At the r²SCAN level, Pt3LaB [P4mm] shows a bulk modulus B0 of 176 GPa. According to r²SCAN+rVV10, Nb2SnTe4 [P2_1/c] has a bulk modulus B0 of 38 GPa. In the lab, WPbO4 (I41/a) shows a bulk modulus of 66 GPa (powder, equation of state fitted to measured pressure-volume data). At the r²SCAN level, WPbO4-III shows a bulk modulus B0 of 48 GPa. At the r²SCAN+U+rVV10 level, Mg7MnO14As2 [P3] shows a bulk modulus B0 of 117 GPa. According to r²SCAN, ZnSi3ON4 [C2/m] has a bulk modulus B0 of 160 GPa. According to r²SCAN+rVV10, Ca10Sr5Li2Si4S18 [R-3m] has a bulk modulus B0 of 60 GPa. According to r²SCAN, Ti3Re [Fm-3m] has a bulk modulus B0 of 171 GPa. At the r²SCAN+U level, Ag2Mg2FeP3O12 [C2/c] shows a bulk modulus B0 of 128 GPa. At the r²SCAN level, BiPdLi [P6_3/mmc] shows a bulk modulus B0 of 73 GPa. According to r²SCAN, Sc2B2Se [R-3m] has a bulk modulus B0 of 139 GPa. At the r²SCAN+rVV10 level, Cu3Pd4H3 [I4mm] shows a bulk modulus B0 of 180 GPa. According to r²SCAN, In3O2 [R-3m] has a bulk modulus B0 of 62 GPa.